formula; symmetry; system; method; remark; energy of formation [eV per atom]; experiment
Sn2SiGe3N8; Pm; -; revPBE; doubtful: it includes the strain energy of another functional's geometry; 0.2; -
Li₇Sn₂; Cmmm; -; r2SCAN; -; -0.4; formation enthalpy = -366 kJ/mol (taking Li₁₃Sn₅'s enthalpy from a CALPHAD assessment, at 298 K, from hydrogen sorption equilibria)
Nb2WVO8; Cmm2; -; PBEsol; not the ground state; -2.4; -
Ru2Co4PtGe2Si2; P3m1; -; optB86b-vdW; doubtful: it includes the strain energy of another functional's geometry; -0.2; -
thortveitite-type cadmium pyroarsenate; -; -; MACE-MPA-0+D3(BJ) (machine-learned potential); -; -1.4; -
C₆GePb₈Sn; F-43m; -; r2SCAN; doubtful: it includes the strain energy of another functional's geometry; 1.3; -
Mo₃S₈Ta; Imm2; -; vdW-DF2; -; -1.1; -
AlGaIn₂O₆; R-3; -; PBEsol; -; -2.0; -
GeO₄Si; I4₁md; -; PBE+D3; doubtful: it includes the strain energy of another functional's geometry; -2.2; -
α-bismuth(III) selenide; -; 2D form, 1 monolayer; PET-OMAD-S+D3(BJ) (machine-learned potential); -; -0.3; -
CoGeNiSi; Pmn2₁; -; optB86b-vdW; doubtful: it includes the strain energy of another functional's geometry; -0.4; -
LaLuRh6B4; P6/mmm; -; optB88-vdW; doubtful: it includes the strain energy of another functional's geometry; -0.7; -
HfSe₁₀Zr₄; R-3m; -; PBEsol; -; -1.1; -
RuPd4AlI2; I4/mmm; -; LDA; doubtful: it includes the strain energy of another functional's geometry; -0.4; -
NiRuSi₂; Pmn2₁; -; PBE; -; -0.6; -
Bi₃O₂S₄Sb; -; 2D form; SCAN; doubtful: it includes the strain energy of another functional's geometry; -0.6; -
hexagonal GaMn₃; P6₃/mmc; -; MACE-MPA-0 (machine-learned potential); not the ground state; -0.1; -
O₄SnTi; I-4m2; -; r2SCAN; doubtful: it includes the strain energy of another functional's geometry; -2.6; -
In₃SSe₂; Cm; 2D form, 1 monolayer; PBEsol+D3; -; -0.5; -
Bi3SbTe6; Cm; sheet, 1 layer; rev-vdW-DF2; -; -0.1; -
CdLi₂S₄Sn; Pmn2₁; -; PET-OMAD-S (machine-learned potential); -; -0.9; -
As₄Fe₃Li₄MnO₁₆; Pm; -; WC; "not the ground state; doubtful: it includes the strain energy of another functional's geometry"; -1.4; -
chalcopyrite zinc tin phosphide; I-42d; -; r2SCAN; -; -0.3; formation enthalpy = -86.6 kJ/mol
WMoN2; P3m1; -; LDA; -; -0.4; -